{"compound": "tetragonal zinc silicate (Zn2SiO4)", "space_group": "I-42d, no. 122", "method": "HSE06 hybrid DFT", "magnetization M [Bohr magnetons per atom]": 0.0}
{"compound": "Gd3NiSi2", "space_group": "Pnma", "method": "r2SCAN meta-GGA", "magnetization M [Bohr magnetons per atom]": 3.7, "observed": "net moment = 3.6 μB/atom (by magnetisation measurements, on an annealed sample)"}
{"compound": "monoclinic rubidium diuranate (Rb2U2O7)", "space_group": "P21/c, no. 14", "method": "r2SCAN meta-GGA", "magnetization M [Bohr magnetons per atom]": 0.0}
{"compound": "triclinic Bi12MnIn3O28", "space_group": "P1, no. 1", "method": "r2SCANh", "remark": "the magnetic order is undecided", "magnetization M [Bohr magnetons per atom]": 0.0}
{"compound": "Ca8P5Se", "space_group": "I-4", "method": "r2SCAN+rVV10", "magnetization M [Bohr magnetons per atom]": 0.0}
{"compound": "orthorhombic Cd3BeS4", "space_group": "Pmn21, no. 31", "method": "r2SCAN+rVV10", "magnetization M [Bohr magnetons per atom]": 0.0}
{"compound": "rhombohedral MgCdBr4", "space_group": "R-3m, no. 166", "method": "HSE06 hybrid DFT", "magnetization M [Bohr magnetons per atom]": 0.0}
{"compound": "cubic Co4Al3Ge", "space_group": "Im-3m, no. 229", "method": "r2SCAN meta-GGA", "magnetization M [Bohr magnetons per atom]": 0.0}